Calculated properties

Mn<sub>2</sub>ScO<sub>5</sub> (Cmcm, no. 63)
functional: DFT (r2SCAN)
largest atomic moment: 2.90 μB
magnetisation: 0.00 T
size of the spin polarisation at Fermi level: 0.00 %
lead of parallel spins over the best other order: -39 meV per magnetic atom

Ca3Mo2O7 (Cc)
functional: r²SCAN+U
largest atomic moment: 1.05 μB
magnetisation: 0.00 T
lead of parallel spins over the best other order: -39 meV per magnetic atom

NiSnCl<sub>6</sub> (P-31c, no. 163)
functional: r²SCAN+rVV10
largest atomic moment: 1.60 μB
magnetisation: 0.00 T
lead of parallel spins over the best other order: -1 meV per magnetic atom

Fe<sub>2</sub>Ge<sub>3</sub> (R-3c, no. 167)
functional: DFT (r2SCAN)
largest atomic moment: 1.85 μB
magnetisation: 0.00 T
size of the spin polarisation at Fermi level: 0.00 %
lead of parallel spins over the best other order: -92 meV per magnetic atom

Fe<sub>5</sub>RhAl<sub>6</sub> (P2/m, no. 10)
functional: DFT (r2SCAN)
largest atomic moment: 2.26 μB
magnetisation: 0.51 T
size of the spin polarisation at Fermi level: 32 %

Fe(SCN)2 (C2/m)
functional: r²SCAN+rVV10
largest atomic moment: 3.22 μB
magnetisation: 0.00 T
lead of parallel spins over the best other order: -15 meV per magnetic atom
measured: ordered moment 4.95 μB (for Fe, 10 K, neutron powder diffraction)

In<sub>7</sub>Ga<sub>24</sub>VN<sub>32</sub> (P-43m, no. 215)
functional: r²SCANh
remark: the magnetic order is undecided
largest atomic moment: 1.49 μB
magnetisation: 0.03 T

Ba2YMn3O8 (No. 123)
functional: DFT (r2SCAN)
remark: the magnetic order is undecided
largest atomic moment: 3.47 μB
magnetisation: 0.00 T
size of the spin polarisation at Fermi level: 0.00 %
lead of parallel spins over the best other order: -23 meV per magnetic atom

CsMnAs (P4/nmm)
functional: r²SCAN+rVV10
largest atomic moment: 4.08 μB
magnetisation: 0.00 T
lead of parallel spins over the best other order: -340 meV per magnetic atom
measured: ordered moment 4.07 μB (powder, for Mn, 10 K, neutron diffraction)

Ag<sub>4</sub>Ga<sub>3</sub>Ru(SO<sub>4</sub>)<sub>8</sub> (C2/m, no. 12)
functional: r²SCANh
remark: the magnetic order is undecided
largest atomic moment: 0.65 μB
magnetisation: 0.02 T

Fe2Co3Al (P-3m1)
functional: DFT (r2SCAN)
largest atomic moment: 3.00 μB
magnetisation: 1.70 T
size of the spin polarisation at Fermi level: 100 %
lead of parallel spins over the best other order: 142 meV per magnetic atom

Sr3Fe2O5 (Immm)
functional: r²SCAN+U
largest atomic moment: 3.37 μB
magnetisation: 0.00 T
lead of parallel spins over the best other order: -105 meV per magnetic atom
measured: ordered moment 2.76 μB (for Fe, 1.4 K, neutron powder diffraction)